First-principles data

formula & space group & case & method & remark & result & measured \\
\hline
monoclinic VIr & #12 & - & DFT-LDA & - & atomic volume 13.2 A^3/atom & VIr (P4/mmm): volume 14.00 Å³/atom (diffraction) \\
trigonal YScAu$_{2}$Ge$_{2}$ & #156 & +0.8% biaxial strain in the (0001) plane & HSE06 hybrid DFT & - & calculated E$_{g}$ 0.00 eV & - \\
α-lithium oxide & - & +1% uniaxial strain along [001] & rigid-ion Morse (force field) & - & strain energy 0.282 meV per atom; tension-positive uniaxial stress 1.110 GPa & - \\
tetragonal silver tetraiodozincate (Ag$_{2}$ZnI$_{4}$) & #111 & - & GFN1-xTB (tight binding) & - & CBM effective mass 0.37 m₀ & - \\
SnGe & P-6m2 & -1.5% uniaxial strain along [0001] & r²SCAN+SOC & - & atomic volume 28.5 A^3/atom & - \\
orthorhombic ZrSnO$_{4}$ & #65 & - & RS-DDH & - & calculated E$_{g}$ 4.28 eV & - \\
Zr2IClBr4 & Pm & - & MGGAC & - & calculated E$_{g}$ 0.54 eV & - \\
tetragonal GeSiS$_{4}$ & #82 & - & PBEsol+D3(BJ) & doubtful: it relaxed to a cell whose proportions differ from the given one's by over 8% & formation energy from the elements -0.65 eV per atom & - \\